Computed values

## In4PN3 (Cm)
PET-MAD-S 1.6 (machine-learned potential) results
remark: without LO-TO splitting
maximum zone-center phonon frequency (no LO-TO splitting): 524 1/cm

## ordered Cd$_{0.4}$Zn$_{0.6}$S$_{0.2}$Se$_{0.8}$ (R3m)
Hartree-Fock+SOC results
atomic volume: 27 Å³ per atom

## stannite copper manganese tin selenide
r2SCAN results
lowest zone-center optical phonon frequency (negative if imaginary): 54.72 1/cm

## ordered Mg$_{0.4}$Zn$_{0.6}$O (I4/mmm)
r2SCAN results
lattice thermal conductivity at 300 K, averaged over x, y and z: 13.83 W/mK
basal-plane (⊥ c) lattice thermal conductivity at T = 300 K: 15.27 W/mK
average κ$_{L}$ at 300 K (isotopically pure): 14.07 W/mK

## ordered Mg$_{0.5}$Cd$_{0.5}$S (R3m), [0001] axis strained uniaxially by -0.5%
GW (G0W0 from HSE06) results
calculated band gap E$_{g}$: 3.6 eV

## Na$_{2}$Bi$_{2}$O$_{2}$SSe (P4mm)
r2SCAN results
m$_{h}$* (harmonic average over directions): 0.759 m_0

## AuCuInGaSe$_{4}$ (I$\bar{4}$)
optPBE-vdW results
calculated band gap E$_{g}$: 0.0 eV

## palladium silicide (P$\bar{6}$2m)
r2SCAN+rVV10 results
average DOS within approximately ±0.2 eV of the Fermi level: 0.198 states/eV per atom

## Ca$_{2}$IrInN (P4/mmm)
HSE06 results
atomic volume: 20 Å³ per atom

## BaGa$_{2}$B$_{2}$O$_{7}$ (R32)
PBEsol+D3(BJ) results
atomic volume: 15 Å³ per atom
lab value: BaGa2B2O7 (Cmcm): volume 12.36 Å³/atom (diffraction)

## LaAgAu$_{2}$ (I4/mmm)
PET-OMat-S (machine-learned potential) results
formation energy from the elements: -0.6 eV/atom

## ordered Si$_{0.5}$Ge$_{0.25}$Sn$_{0.25}$ (Cm), [010] axis strained uniaxially by -1.5%
PBEsol results
E$_{strain}$: 1.808 meV atom⁻¹
σ$_{uniaxial}$ (tensile > 0): -1.594 GPa

## Sn3Se3S2Te (P1)
rVV10 results
remark: without LO-TO splitting
maximum zone-center phonon frequency (no LO-TO splitting): 263 1/cm

## LaFBrI (R3m)
HSE06+D3 results
calculated band gap E$_{g}$: 4.1 eV

## La$_{2}$PdSn$_{3}$ (Cm)
PBEsol results
remark: doubtful
electron-phonon coupling constant λ: 0.534
average distance an electron travels between collisions at 300 K: 2.539 nm

## ordered Mg$_{0.2}$Cd$_{0.4}$Zn$_{0.4}$Te (R3m)
PET-OMat-S (machine-learned potential) results
remark: without LO-TO splitting
maximum zone-center phonon frequency (no LO-TO splitting): 262 1/cm

## lithium tetraiodoaluminate (I$\bar{4}$)
SG4 results
remark: doubtful: it relaxed to a cell whose proportions differ from the given one's by over 8%
lowest zone-center optical phonon frequency (negative if imaginary): 23.53 1/cm

## Mg$_{2}$Pd$_{3}$Ga (P$\bar{3}$m1)
LDA results
atomic volume: 15 Å³ per atom

## MgBi$_{2}$F$_{8}$ (C2/m)
r2SCAN+D3(BJ) results
calculated band gap E$_{g}$: 5.4 eV

## ordered CuIn$_{0.5}$Ga$_{0.5}$Se$_{0.5}$S$_{1.5}$ (Cm)
HSE06 results
m$_{h}$* (harmonic average over directions): 0.390 m_0
mixing energy relative to Cu$_{2}$InGaS$_{4}$ and Cu$_{2}$InGaSe$_{4}$ in the I$\bar{4}$2m structure: 4.150 meV atom⁻¹

## ilmenite-type ZnSiO3 (R-3), -0.75% uniaxial strain along [1-100]
MACE-MPA-0 (machine-learned potential) results
atomic volume: 9 Å³ per atom
lab value: unstrained ZnSiO3 (C2/c): volume 11.05 Å³/atom (diffraction)

## LiCuIn$_{2}$Te$_{2}$Se$_{2}$ (Fmm2)
TASK results
m$_{h}$* (harmonic average over directions): 0.470 m_0

## SrMgAgBi (F$\bar{4}$3m)
PET-OMAD-S (machine-learned potential) results
v$_{L}$ (polycrystal): 2.769 km s⁻¹
transverse elastic wave velocity in the polycrystal: 1.143 km s⁻¹
elastic Debye temperature θ$_{D}$: 129.7 K

## Pb$_{3}$ZnSeTe$_{3}$ (Amm2)
HSE06 results
lowest zone-center optical phonon frequency (negative if imaginary): 21.35 1/cm